[DFT-r2SCAN] GaAu6Mg (P4/mmm, #123): Au–Au nearest-neighbor distance = 2.88 Å, closest Au–Ga contact distance = 2.88 Å, closest Mg–Au contact distance = 2.88 Å
[DFT-r2SCAN] PdNi3Sr2Sb4 (P-4m2, #115): calculated density = 7.37 g/cm³
[r2SCAN+U] TaMnCa2O6 (P-1, #2): electron effective mass in a direction tilted 3 degrees from the a axis = 1.0 m_0, conduction-band effective mass at 3° to the b direction = 1.4 m_0
[DFT-r2SCAN] InNi2Ca2 (Cmmm, #65): unscreened intraband plasma energy = 4.52 eV, smallest principal value of unscreened ħω_p = 4.45 eV, ħω of the lowest plasmon = 10.88 eV, localised surface plasmon Q factor (−ε_1/ε_2) for 633 nm light = 0.41, opaque-surface solar absorptance α_sol = 38 %, visible light transmission (VLT) through a 10 nm film = 30 %
[DFT-r2SCAN] Ir3Ca2As4 (Fmmm, #69): E_form = -0.67 eV per atom
[r2SCAN+rVV10] Au2SrTe2 (P-3m1, #164): Au 5d orbital occupancy per atom = 9.7, centre of gravity of the occupied Au 5d states with respect to the Fermi energy = -4.63 eV, Te 5s orbital occupancy per atom = 1.9, centre of gravity of the occupied Te 5s states with respect to the Fermi energy = -11.96 eV, Te 5p orbital occupancy per atom = 4.8, centre of gravity of the occupied Te 5p states with respect to the Fermi energy = -3.31 eV
[DFT-r2SCAN] Zn5IrTi6 (Cmmm, #65): atomic volume = 15.1 Å3/atom
[r2SCAN+rVV10] CeCsS3 (C2/m, #12): VB1–VB2 splitting = 0.34 eV
[DFT-r2SCAN] NbAlBaO5 (C2/c, #15): m_h* (6° from a*) = 1.2 m_0, hole effective mass along [010] = 4.5 m_0, hole effective mass at 6° from the c axis = 4.5 m_0
[DFT-HSE06] MnLi4Cl6F (I-4m2, #119): maximum absolute site-projected moment within Mn spheres = 3.77 Bohr magnetons
[r2SCAN+rVV10] Pd2SrF6 (C2/m, #12): electron effective mass along b = 0.31 m_0, electron effective mass in a direction tilted 2 degrees from the perpendicular to the ab plane = 3.4 m_0, electron effective mass in a direction tilted 2 degrees from the a axis = 5.8 m_0
[DFT-r2SCAN] perovskite-type Rh3LaB: calculated band gap E_g = 0.00 eV [lab value: band gap = 0 eV (a metal, no gap)]
[DFT-r2SCAN] Zr12Co5Bi (Immm): average Bader volume per Zr atom = 18.4 Å3, average Bader volume per Co atom = 20.8 Å3, average Bader volume per Bi atom = 33.1 Å3
[DFT-r2SCAN] Cu2Ag2AsO6 (C2/m, #12): atomic volume = 12.4 Å3/atom
[r2SCAN+rVV10] ordered CdTe0.5S0.5 (R3m, #160): closest Cd–S contact distance = 2.53 Å, closest Cd–Te contact distance = 2.77 Å
[DFT-r2SCAN] HfCo6As4 (P-6m2): atomic volume = 12.9 Å3/atom
[DFT-r2SCAN] SrAu5Sn2 (Immm): N_4d(E_F) of Sr in states/(eV·Sr atom) = 0.29, N_5d(E_F) of Au in states/(eV·Au atom) = 0.083, N_5s(E_F) of Sn in states/(eV·Sn atom) = 0.072, N_5p(E_F) of Sn in states/(eV·Sn atom) = 0.55
[DFT-r2SCAN] Ru2Sc3 (I4/mmm, #139): imaginary part of the interband dielectric function at 3 eV = 12, imaginary part of the interband dielectric function at 5 eV = 12
[DFT-r2SCAN] RhPdNiS4 (Imma, #74): electric field gradient V_zz at Ni = -1.74 ×10²¹ V/m², electric field gradient asymmetry η at the nickel nucleus = 0.69, Ni quadrupolar coupling magnitude = 6.80 MHz, highest Ni NQR frequency = 3.66 MHz, electric field gradient V_zz at Rh = -3.11 ×10²¹ V/m², electric field gradient asymmetry η at the rhodium nucleus = 0.01
[DFT-r2SCAN] Y2Mg3Ru2 (C2/m): E_form = -0.20 eV per atom
[DFT-r2SCAN] CuCoTi (Cmcm, #63): density of states at the Fermi level = 0.76 per eV per atom
[DFT-r2SCAN] Ir7Y3Si4 (C2/m, #12): density of states at the Fermi level = 0.33 per eV per atom
[DFT-r2SCAN] ScIrGe (Pnma), 193Ir Mössbauer spectrum: Ir IS vs. Ir metal = 0.01 mm/s
[DFT-r2SCAN] In3Cu2Hf3 (P-62m, #189): calculated band gap E_g = 0.00 eV